First-principles data

formula & space group & case & experiment & method & result \\
\hline
Ba2Ta2O7 & Imma & - & - & revTPSS & theoretical lowest direct bandgap 3.324 eV \\
SrNiSnH & P4/nmm & -2.4% biaxial strain in the (100) plane & - & PET-OMat-S (machine-learned potential) & strain energy 5.042 meV/atom; mean in-plane stress (negative in compression) -1.716 GPa \\
Sc2Mn2N3Cl3 & P-6m2 & - & - & HSE06 & total magnetic moment per atom 0.7 μ_B/atom \\
LiFePO4 & I-4 & AFM, alternating (101) planes & LiFePO4 (orthorhombic olivine, Pnma): saturation moment per atom 0.6286 μB (single crystal, in a saturating field, 5 K, pulsed-field magnetization) & PBE & total magnetic moment per atom 0.0 μ_B/atom \\